Computed values

We ran LDA on ZnAuCo₂ (space group C2/m) and found that its a is 8.576 angstrom, its b is 2.662 angstrom, its lattice parameter c is 4.443 angstrom, its ρ_calc is 12.69 g/cc, its average nearest-neighbour interatomic distance is 2.503 angstrom and its ∠(a, c) of the conventional cell is 101.2 °.
We ran GFN1-xTB (tight binding) on Mo2W2S4Se3Te (space group Pm) (2 + 2 superlattice) (remark: doubtful: it relaxed to a cell whose proportions differ from the given one's by over 8%) and found that its electron effective mass m* is 1.01 m₀.
When Mo6IrPt (space group Pm-3) (1 + 1 superlattice) is calculated with PET-MAD-S 1.6 (machine-learned potential), the Hill-averaged shear modulus G_H is 74.73 GPa, the isotropic Young's modulus in the Voigt–Reuss–Hill (VRH) scheme is 200.5 GPa, the frequency of the highest optical mode at Γ in the computed cell is 186.8 cm-1, the Poisson's ratio (Hill) is 0.342, the longitudinal acoustic velocity (polycrystalline average) is 4.894 km s⁻¹ and the polycrystalline shear wave velocity is 2.400 km s⁻¹.
When WNbS₃Te (space group P3m1) (1/1 superlattice) is calculated with r2SCAN (remark: doubtful: it includes the strain energy of another functional's geometry), the formation energy per atom is -0.79 eV atom⁻¹.
When Pb4C2SiGe (space group Pm) (1 + 1 superlattice) is calculated with PBEsol, the formation energy per atom is 1.05 eV atom⁻¹.
We ran HSE06 on an isolated sheet of MoSeTe (bilayer, 0° twist, Te atop Se) and found that its computed smallest direct gap is 1.333 eV.
When an isolated sheet of WSSe (bilayer, 0° twist, Se at the hollow site) is calculated with vdW-DF (remark: doubtful), the electron affinity (EA) is 5.18 eV.
We ran PBEsol on hexagonal TaB₂ and found that its DOS within ~0.4 eV of E_F is 0.323 states/eV per atom.
When TiNbTaCN₂ (space group P1) (2/2 superlattice) is calculated with PET-OMAD-S (machine-learned potential), the V/N is 11.1 A^3/atom.
When an isolated sheet of MoSSe (2L, θ = 180°, S atop Se) is calculated with HSE06, the computed band-gap energy is 1.60 eV.
We ran rev-vdW-DF2 on an isolated sheet of TaSSe (2L, θ = 180°, Se atop S) (remark: doubtful) and found that its electron work function is 5.85 eV.
We ran GW (G0W0 from PBE) on In₂O₃ (space group P-3m1) and found that its computed band-gap energy is 1.40 eV. In the lab, In2O3 (cubic bixbyite, Ia-3) shows an optical gap of 3.75 eV.
When an isolated sheet of InTe (2L, θ = 180°, Te atop Te) is calculated with PBE+D3, the electron affinity (EA) is 3.98 eV.
We ran revPBE on VMgAsP (space group P-6m2) (2/2 superlattice) and found that its DOS within ~0.4 eV of E_F is 0.601 states/eV per atom and its maximum local spin moment is 0.000 μB.
We ran r2SCAN on SnTaBa₂O₆ (space group R-3m) (2/2 superlattice) (remark: doubtful: it includes the strain energy of another functional's geometry) and found that its formation energy per atom is -2.80 eV atom⁻¹.
When AgRbMg₂F₆ (space group P4/mmm) (2/2 superlattice) is calculated with PET-MAD-S 1.6+D3(BJ) (machine-learned potential), the formation energy per atom is -3.19 eV atom⁻¹.
When TiNbBa₂O₆ (space group P4/mmm) is calculated with PBE, the computed band-gap energy is 0.00 eV.
We ran PBE on A-type Lu₂O₃ and found that its V/N is 12.7 A^3/atom. When Lu2O3 (I213) is measured, the volume is 13.94 Å³/atom (diffraction).
We ran HSEsol on an isolated sheet of WS₂ and found that its computed band-gap energy is 2.43 eV.
When Nb₄CNO₂ (space group R-3m) (1/1 superlattice) is calculated with PBE, the DOS within ~0.4 eV of E_F is 0.437 states/eV per atom.
When InGaAsBi (space group Pmm2) is calculated with r2SCAN, the computed band-gap energy is 0.00 eV.
When an isolated sheet of Bi₂Te₂Se (2L, θ = 180°, Te atop Te) is calculated with PBE+D3, the electron affinity (EA) is 4.52 eV.
We ran AM05 on Hf2Ti2CN (space group P2) (2 + 2 superlattice) and found that its DOS within ~0.4 eV of E_F is 0.535 states/eV per atom.
When GaPO₄ (space group I-4) is calculated with GW (G0W0 from PBEsol), the computed band-gap energy is 7.94 eV. When GaPO4 (P3121) is measured, the band gap is 7.1 eV.
We ran PET-MAD-S 1.6 (machine-learned potential) on TiW2VC2 (space group Pm) and found that its V/N is 12.1 A^3/atom.
When FeRuCo3Ni3 (space group P-4m2) (1 + 1 superlattice) is calculated with PET-OMat-S (machine-learned potential), the bulk modulus K is 176 GPa.
When TaTiSiGe (space group Pmm2) is calculated with RPBE, the DOS within ~0.4 eV of E_F is 0.503 states/eV per atom.
We ran MACE-MPA-0+D3(BJ) (machine-learned potential) on Al₂In₂AsSb₃ (space group Pmm2) and found that its formation energy per atom is -0.10 eV atom⁻¹.
When an isolated sheet of B₂S₂Te (untwisted bilayer, S over a subsurface S site of the other layer) is calculated with LDA, the electron work function is 3.81 eV.
When an isolated sheet of MgSiS₃ (bilayer, 0° twist, S atop Si) is calculated with LDA, the computed band-gap energy is 0.00 eV.
When PdNiBaAs₂ (space group P2/m) (2/2 superlattice) is calculated with PBEsol, the formation energy per atom is -0.71 eV atom⁻¹.
When PdCo₃ (space group Imm2) is calculated with r²SCAN+rVV10 (remark: doubtful: it includes the strain energy of another functional's geometry), the formation energy per atom is 0.07 eV atom⁻¹.